DFT results

[r²SCAN+rVV10] CoGa2S4 [I-4]: net magnetic moment = 0.00 μB per atom
[HSE] PbCu₁₆Be₇Ge₇SiSe₃₂ [P4̄2m, No. 111]: volume = 21.0 Å³ per atom
[r²SCAN+U] KNiMnSbO₆ [P6₃22, No. 182]: mean surface energy of the equilibrium shape = 0.66 J/m², share of the equilibrium shape on its main form of face = 51 %, flatness of the equilibrium shape = 2.48, elongation of the equilibrium shape = 1, sphericity of the equilibrium shape = 0.80, formation energy of a 5 nm particle = -1.655 eV per atom
[GGA-PBEsol] RbSnCl3 [Pnma]: shear modulus = 8 GPa, Young's modulus = 22 GPa
[r²SCAN+U] HgMnO₃ [P1̄, No. 2]: calculated band gap = 1.57 eV
[HSE] kesterite Ag₂ZnSiSe₄: calculated least direct gap = 2.01 eV
[r²SCAN] RuTaO4 [I41md]: formation energy = -2.23 eV per atom
[r²SCAN] Na₂CaHfTe₄ [P2/m, No. 10]: shear modulus = 20 GPa, Young's modulus = 49 GPa
[r²SCAN] Li₁₁InMo₆O₂₄ [P1, No. 1], (011̄) surface: surface energy = 0.40 J/m²
[HSE] K3Y3Sb4 [I-43d]: calculated band gap = 1.39 eV
[r²SCAN] Co₅Cu₃Al₇Si [R3m, No. 160], neutral vacancy on the Co sublattice (V_Co), Co-rich: formation energy = 0.27 eV
[r²SCAN] La₇YBi₇IO₃₂ [P1, No. 1], spin-unpolarized: calculated band gap = 0.91 eV
[HSE] RaBa₃SrO(O₂)₄ [P4/nmm, No. 129]: calculated band gap = 3.78 eV
[r²SCAN+rVV10] Cs₁₂Br₁₃ [C2/m, No. 12]: density = 4.25 g/cm³, energy above competing phases = 23 meV/atom, cohesive energy = 3.10 eV/atom
[r²SCAN] Ti₂FeCo [Fm3̄m, No. 225]: mean energy of a set of vacancies = 1.67 eV
[r²SCAN+rVV10] AgBi₂O₂(PO₄) [P2₁, No. 4]: calculated band gap = 3.01 eV
[r²SCAN] Ti₄SiB₇ [P3̄m1, No. 164]: net magnetic moment = 0.00 μB per atom
[r²SCAN] Li₄ZnTeO₆ [Fdd2, No. 43], (001) surface (remark: may be polar): surface energy = 1.22 J/m²
[r²SCAN] Ti₂TaPtC₂Bi [P2/m, No. 10]: net magnetic moment = 0.00 μB per atom
[r²SCAN] CdZn2O3 [Cc]: net magnetic moment = 0.00 μB per atom
[derived from a search for surface states (r²SCAN)] MgBeTe2 [Pna21] (remark: may differ on a face or cut of like energy): share of the crystal's semilocal gap that the face keeps = 99 %
[r²SCAN] InTa6C3Se6 [P31m]: net magnetic moment = 0.00 μB per atom
[r²SCAN] InHf₃N₂ [P6₃/mmc, No. 194], (0001) surface: surface energy = 1.84 J/m²
[r²SCAN] HfTa₂AlB₄ [P6₃/mmc, No. 194], (101̄6) surface: work function = 4.35 eV
[r²SCAN] Cs₆PtGa₄S₁₀ [C2/m, No. 12], (100) surface: surface energy = 0.18 J/m²
[r²SCAN] NdCu₃Ni₄O₁₂ [Immm, No. 71], (001) surface: work function = 4.78 eV
[r²SCAN] Li₈Mg₃Zn₃S₁₀ [Pmm2, No. 25]: formation energy = -1.39 eV per atom
[HSE] Mg₂Cd₅Be₃S₁₀ [I4̄, No. 82]: net magnetic moment = 0.00 μB per atom
[r²SCAN+rVV10] MgInSnAs₃ [Imm2, No. 44], (015) surface (remark: may be polar): surface energy = 0.84 J/m²
[r²SCAN+rVV10] permingeatite (Cu₃SbSe₄): formation energy = -0.22 eV per atom [expt.: formation enthalpy = -178 kJ/mol (at 298 K, by electromotive force measurements)]
[r²SCAN] MgCrO4 [P-1]: calculated least direct gap = 3.05 eV
[r²SCAN] NiAs-type PtBi [P63/mmc], (11-20) surface: work function = 4.36 eV